Computed values

We ran r2SCAN+rVV10 on GaZn$_2$F$_8$ (space group P$\bar{1}$) and found that its volume is 11.6 Å³ per atom. When a randomly mixed alloy of ZrTe$_{1.5}$S$_{1.5}$ (space group P2$_1$/m) is calculated with r2SCAN+rVV10, the volume is 26.2 Å³ per atom. We ran r2SCAN+rVV10 on IrTiSe$_4$ (space group C2/m) and found that its volume is 21.2 Å³ per atom. We ran r²SCAN on V$_4$SrO$_8$ (space group C2/m) and found that its volume is 13.3 Å³ per atom. We ran r2SCAN+rVV10 on Mo$_2$ZrO$_8$ (space group P$\bar{3}$m1) and found that its volume is 15.3 Å³ per atom. When Mo2ZrO8 (C2/c) is measured, the volume is 13.00 Å³/atom (diffraction). We ran r2SCAN+rVV10 on a randomly mixed alloy of (Bi$_x$Cr$_{1-x}$)$_2$S$_3$ (x = 0.875) (space group P1) (remark: The cell didn't keep the structure that is given, since its atoms moved up to 1.4 Å from their sites, so its values are those of a distorted form) and found that its volume is 25.4 Å³ per atom. We ran r²SCAN on Cu12As4S13 (space group I-43m) and found that its volume is 18.0 Å³ per atom. Measurements on it find a volume of 18.24 Å³/atom (diffraction). We ran r2SCAN+U on a randomly mixed alloy of BaMo$_x$Nb$_{1-x}$O$_3$ (x = 0.75) (space group P4/mmm) and found that its volume is 13.8 Å³ per atom. When a randomly mixed alloy of Nb$_x$Zr$_{1-x}$B$_2$ (x = 0.5) (space group P6/mmm) is calculated with r²SCAN, the volume is 9.7 Å³ per atom. We ran r²SCAN on stannite-type CoCu$_2$GeS$_4$ and found that its volume is 18.1 Å³ per atom. As measured, CoCu2GeS4 (I-42m) has a volume of 18.35 Å³/atom (diffraction). When Al$_2$ZnGeN$_4$ (space group I$\bar{4}$2m) is calculated with r²SCAN, the volume is 10.8 Å³ per atom. We ran r2SCAN+rVV10 on Ga$_4$HgSb$_4$Se (space group R3m) and found that its volume is 28.5 Å³ per atom. When a randomly mixed alloy of SrRuSbO$_6$ (space group P$\bar{3}$1m) is calculated with r²SCAN, the volume is 14.2 Å³ per atom. When RuBr$_2$F (space group Immm) is calculated with r2SCAN+rVV10, the volume is 21.6 Å³ per atom. When a randomly mixed alloy of (Ca$_x$Bi$_{1-x}$)$_2$Ru$_2$O$_7$ (x = 0.75) (space group Fd$\bar{3}$m) is calculated with r²SCAN, the volume is 12.1 Å³ per atom. When Ba$_2$GeAs$_2$ (space group P2$_1$/c) is calculated with r2SCAN+rVV10, the volume is 31.2 Å³ per atom.